{"compound": "titanium niobium carbide (TiNbC2)", "space_group": "R3m", "system": "at the lattice parameters of TiCrC2", "method": "SevenNet-0 (machine-learned potential)", "remark": "without LO-TO splitting", "highest Γ-point phonon frequency [cm^-1]": 802}
{"compound": "Mg2Cd3Se5", "space_group": "I-4m2", "method": "HSE12", "computed min. direct gap [eV]": 2.565}
{"compound": "SrLiBi intermetallic", "space_group": "P-6m2", "method": "GW (G0W0 from r2SCAN)", "computed band gap [eV]": 0.86}
{"compound": "scandium yttrium aluminum nitride (Sc4YAlN6)", "space_group": "Amm2", "method": "r²SCAN", "hole effective mass (harmonic mean over directions) [mₑ]": 0.430}
{"compound": "ScSeF", "space_group": "C2/m", "method": "r2SCAN+D3(BJ)", "atomic volume [Å³ per atom]": 17.7}
{"compound": "CuHg2GaSe3S", "space_group": "P1", "method": "PET-OMAD-S (machine-learned potential)", "bulk modulus B [GPa]": 60}
{"compound": "Be2Si2As3P", "space_group": "C2", "method": "GGA-PBEsol", "polycrystalline longitudinal sound velocity [km/s]": 6.667, "transverse sound velocity v_t of the polycrystalline aggregate [km/s]": 4.033, "Debye temperature derived from elastic moduli [K]": 505.1}
{"compound": "Cd2HgZn3S6", "space_group": "P3m1", "method": "GGA-PBEsol", "remark": "without LO-TO splitting", "highest Γ-point phonon frequency [cm^-1]": 336}
{"compound": "NbRu intermetallic", "space_group": "Cmcm", "method": "HSE", "computed band gap [eV]": 0.00}
{"compound": "manganese cobalt phosphide (MnCo5P)", "space_group": "P4/mmm", "method": "GGA-PBEsol", "stiffness matrix element C13 [GPa]": 181.1, "stiffness matrix element C33 [GPa]": 396.9, "stiffness matrix element C44 [GPa]": 165.8, "maximum spin magnetic moment on a single atom [μB]": 1.366, "ν (Hill average)": 0.260, "polycrystalline longitudinal sound velocity [km/s]": 7.259}
{"compound": "SiO2", "space_group": "Cc", "system": "+0.8% isotropic strain within the (010) plane", "experiment": "unstrained SiO2 (rutile (stishovite), P42/mnm): highest zone-centre phonon = 967 cm⁻¹ (Raman scattering)", "method": "r²SCAN", "remark": "without LO-TO splitting", "highest Γ-point phonon frequency [cm^-1]": 1251}
{"compound": "tetragonal zircon BiVO4", "space_group": "I41/amd", "system": "+1.5% biaxial strain in the (001) plane", "experiment": "unstrained BiVO4 (I41/amd): highest zone-centre phonon = 858 cm⁻¹ (Raman)", "method": "HISS", "remark": "without LO-TO splitting", "highest Γ-point phonon frequency [cm^-1]": 925}
{"compound": "yttrium zirconium telluride (YZrTe)", "space_group": "P4/nmm", "method": "r²SCAN", "ΔH_f [eV/atom]": -0.98}
{"compound": "BaAlIn3 intermetallic", "space_group": "I4mm", "system": "at the lattice parameters of BaMgIn3", "method": "r²SCAN", "intrinsic resistivity at 300 K [μΩ cm]": 23.5}
{"compound": "Cu2GeO2", "space_group": "C2/c", "method": "PET-MAD-S 1.6 (machine-learned potential)", "Voigt–Reuss–Hill shear modulus [GPa]": 31.68, "Hill Young's modulus E_H [GPa]": 83.27, "ν (Hill average)": 0.314, "polycrystalline longitudinal sound velocity [km/s]": 4.383, "transverse sound velocity v_t of the polycrystalline aggregate [km/s]": 2.281, "Debye temperature derived from elastic moduli [K]": 326.2}
{"compound": "calcium bismuth oxide (CaBi2O4)", "space_group": "C2/m", "method": "CHGNet 0.3.0 (machine-learned potential)", "atomic volume [Å³ per atom]": 17.6}
{"compound": "sodium lithium scandium telluride (NaLiSc2Te4)", "space_group": "I-4", "method": "r2SCAN+D3(BJ)", "atomic volume [Å³ per atom]": 35.5}
{"compound": "Pd6In3Hf2Ga", "space_group": "Cmmm", "method": "r²SCAN", "remark": "without LO-TO splitting", "highest Γ-point phonon frequency [cm^-1]": 174}
{"compound": "half-Heusler TiIrAs", "space_group": "F-43m", "system": "2 GPa", "method": "HISS", "computed band gap [eV]": 2.08}
{"compound": "GaAl4N2Sb3", "space_group": "I-4m2", "method": "HSE", "DOS near E_F (about ±0.2 eV) [states/eV per atom]": 0.282}
{"compound": "cesium strontium osmium oxide (Cs2SrOsO6)", "space_group": "Fm-3m", "method": "DFT-LDA", "ΔH_f [eV/atom]": -2.03}
{"compound": "Ta5Mo2 intermetallic", "space_group": "I4/mmm", "method": "HSE", "atomic volume [Å³ per atom]": 17.2}
{"compound": "LaMg2Ag4 intermetallic", "space_group": "I4/mmm", "system": "at the lattice parameters of SrMg2Ag4", "method": "vdW-DF2", "remark": "doubtful", "DOS near E_F (about ±0.2 eV) [states/eV per atom]": 0.613}
{"compound": "magnesium cadmium zinc sulfide (MgCdZn3S5)", "space_group": "R3m", "method": "MACE-MPA-0 (machine-learned potential)", "bulk modulus B [GPa]": 62}
{"compound": "InGaAl2Sb2As2", "space_group": "Cm", "system": "+2.4% uniaxial strain parallel to [010]", "method": "vdW-DF-C09", "computed min. direct gap [eV]": 0.261}
{"compound": "AuAsTe4", "space_group": "C2/m", "system": "1.5 GPa", "method": "r²SCAN", "unit-cell edge length a [Å]": 12.70, "b-axis lattice constant [Å]": 4.208, "unit cell dimension c [Å]": 7.136, "volumetric mass density [g/cm^3]": 8.201, "average nearest-neighbour interatomic distance [Å]": 2.843, "d_min(Te–first shell) [Å]": 2.817}
{"compound": "Sc3Pd2Ga intermetallic", "space_group": "P4/mmm", "method": "PET-OMat-S (machine-learned potential)", "atomic volume [Å³ per atom]": 18.5}
{"compound": "Sr2Pd3In", "space_group": "R-3m", "system": "on the lattice of Ca2Pd3In", "method": "r2SCAN+D3(BJ)-ATM", "DOS near E_F (about ±0.2 eV) [states/eV per atom]": 0.388}
{"compound": "La2Zn2AsP", "space_group": "C2/m", "method": "r²SCAN", "computed band gap [eV]": 0.00}
{"compound": "calcium lanthanum tantalum oxide (Ca2LaTaO6)", "space_group": "C2/m", "method": "AM05", "atomic volume [Å³ per atom]": 14.2}
{"compound": "Pb6SiO8", "space_group": "F-43m", "method": "MACE-MPA-0 (machine-learned potential)", "ΔH_f [eV/atom]": -1.62}
{"compound": "TlCu3SeS", "space_group": "C2/m", "method": "PET-OMat-S (machine-learned potential)", "bulk modulus B [GPa]": 28}